Simulation summary

perovskite sodium manganese trifluoride was studied in revPBE, where its Mn spin magnetic moment m<sub>s</sub> equals 4.21 Bohr magnetons.
orthopyroxene manganese metagermanate was studied in SCAN, where its Mn spin magnetic moment m<sub>s</sub> equals 4.14 Bohr magnetons. When it is measured, the ordered moment is 4.27 μB (orthopyroxene (enstatite type), for Mn, 1.1 K, second Mn sublattice, neutron diffraction).
perovskite terbium manganite was studied in PBE+U (remark: 4f moments left out), where its Mn spin magnetic moment m<sub>s</sub> equals 3.39 Bohr magnetons. In the lab, it shows an ordered moment of 3.95 μB (for Mn, the largest moment in an elliptical cycloid, at 12 K, by neutron diffraction, on a powder).
Within revPBE, monoclinic Sm<sub>2</sub>Mn<sub>3</sub>Sb<sub>4</sub>S<sub>12</sub> (#12) (remark: 4f moments left out) is found to have a Mn spin magnetic moment m<sub>s</sub> of 4.17 Bohr magnetons.
Within r2SCAN0, hübnerite (manganese tungstate) is found to have a Mn spin magnetic moment m<sub>s</sub> of 4.23 Bohr magnetons. Experimentally, it has an ordered moment of 4.42 μB (for Mn).
tetragonal MnSn<sub>2</sub> (manganese distannide) (#140) was studied in r2SCAN0, where its Mn spin magnetic moment m<sub>s</sub> equals 4.24 Bohr magnetons. In the lab, MnSn2 (I4/mcm) shows an ordered moment of 2.33 μB (for Mn, neutron diffraction).
monoclinic CuMnO<sub>2</sub> was studied in HSE06+D3, where its Mn spin magnetic moment m<sub>s</sub> equals 3.30 Bohr magnetons. In experiments on CuMnO2 (C2/m), the ordered moment is 3.03 μB (for Mn, 4 K, neutron powder diffraction).
AlB2-type MnB2 (P6/mmm) was studied in SCAN, where its Mn spin magnetic moment m<sub>s</sub> equals 2.88 Bohr magnetons. Measurements on it find an ordered moment of 2.6 μB (for Mn, 77 K).
Within BEEF-vdW, Mn3Ta2O8 (I41/a) is found to have a Mn spin magnetic moment m<sub>s</sub> of 4.18 Bohr magnetons.
Within vdW-DF-cx, hexagonal CsMnBr<sub>3</sub> (cesium manganese bromide) (#194) is found to have a Mn spin magnetic moment m<sub>s</sub> of 4.33 Bohr magnetons. In experiments on it, the ordered moment is 3.5 μB (CsNiCl3 type, for Mn, 4.5 K).
Mn2SiO4 (Pnma) was studied in BLYP, where its Mn spin magnetic moment m<sub>s</sub> equals 4.15 Bohr magnetons. Measurements on it find an ordered moment of 4.33 μB (tephroite, single crystal, for Mn, 20 K, M2 site, antiferromagnetic component, in applied magnetic field, polarized neutron diffraction).
sursassite (Mn<sub>2</sub>Al<sub>3</sub>Si<sub>3</sub>O<sub>11</sub>(OH)<sub>3</sub>) was studied in DFT (r2SCAN), where its Mn spin magnetic moment m<sub>s</sub> equals 4.24 Bohr magnetons.
hexagonal BaMnO<sub>3</sub> (barium manganite) (#186) (cell and ions relaxed in r2SCAN+U) was studied in PBEsol with its own U and V, where its Mn spin magnetic moment m<sub>s</sub> equals 2.68 Bohr magnetons. In the lab, BaMnO3 (P63/mmc) shows an ordered moment of 1.31 μB (for Mn, 1.7 K, neutron powder diffraction).
orthorhombic bixbyite manganese(III) oxide was studied in r2SCAN+rVV10, where its Mn spin magnetic moment m<sub>s</sub> equals 3.31 Bohr magnetons. Experiment gives Mn2O3 (Pbca) an ordered moment of 3.1 μB (for Mn, 2 K, neutron powder diffraction).
tetragonal Mn2Sb (P4/nmm) was studied in DFT-PBE, where its Mn spin magnetic moment m<sub>s</sub> equals 3.35 Bohr magnetons. In the lab, it shows an ordered moment of 3.9 μB (for Mn, site II, neutron diffraction).
Within r2SCAN with its own U and V, ilmenite-type manganese titanate (cell and ions relaxed in r2SCAN+U) is found to have a Mn spin magnetic moment m<sub>s</sub> of 4.24 Bohr magnetons. Experimentally, it has an ordered moment of 4.6 μB (for Mn, neutron diffraction).
rutile-type manganese(II) fluoride was studied in AM05, where its Mn spin magnetic moment m<sub>s</sub> equals 4.14 Bohr magnetons. Measurements on it find an ordered moment of 5 μB (rutile, for Mn).
Within RPBE, CaMn<sub>2</sub>O<sub>4</sub> marokite is found to have a Mn spin magnetic moment m<sub>s</sub> of 3.06 Bohr magnetons. Experimentally, it has an ordered moment of 3.6 μB (orthorhombic, for Mn, 4.2 K).
cubic Mn<sub>3</sub>Si (trimanganese silicide) (#225) was studied in PBE+D3, where its Mn spin magnetic moment m<sub>s</sub> equals 2.02 Bohr magnetons. In the lab, it shows an ordered moment of 0.19 μB (single crystal, for Mn, single-crystal neutron diffraction).
tetragonal BaMn<sub>2</sub>P<sub>2</sub> (#139) was studied in r2SCANh, where its Mn spin magnetic moment m<sub>s</sub> equals 4.00 Bohr magnetons. Experiment gives BaMn2P2 (I4/mmm) an ordered moment of 4.2 μB (ThCr2Si2-type tetragonal, powder, for Mn, neutron diffraction).
hexagonal NbMn<sub>2</sub> (#194) was studied in DFT (r2SCAN), where its Mn spin magnetic moment m<sub>s</sub> equals 3.00 Bohr magnetons.
spinel MnFe2O4 (Fd-3m) was studied in r2SCAN+D4, where its Mn spin magnetic moment m<sub>s</sub> equals 3.67 Bohr magnetons and its Fe spin magnetic moment m<sub>s</sub> equals 3.86 Bohr magnetons. In experiments on it, the ordered moment is 4.6 μB (spinel, for Mn, 4.2 K, tetrahedral A site, neutron diffraction) and the ordered moment is 4.6 μB (spinel, powder, for Fe, 4.2 K, mean over octahedral B site, mostly Fe, some Mn, neutron diffraction).
MnPSe3 (R-3) was studied in B3LYP (remark: it relaxed far from the starting structure), where its Mn spin magnetic moment m<sub>s</sub> equals 4.50 Bohr magnetons. When it is measured, the ordered moment is 4.666 μB (layered rhombohedral, powder, for Mn, 15 K, neutron magnetic PDF).
tetragonal ZnMn<sub>2</sub>O<sub>4</sub> (zinc manganite) (#141) was studied in rev-vdW-DF2, where its Mn spin magnetic moment m<sub>s</sub> equals 3.08 Bohr magnetons.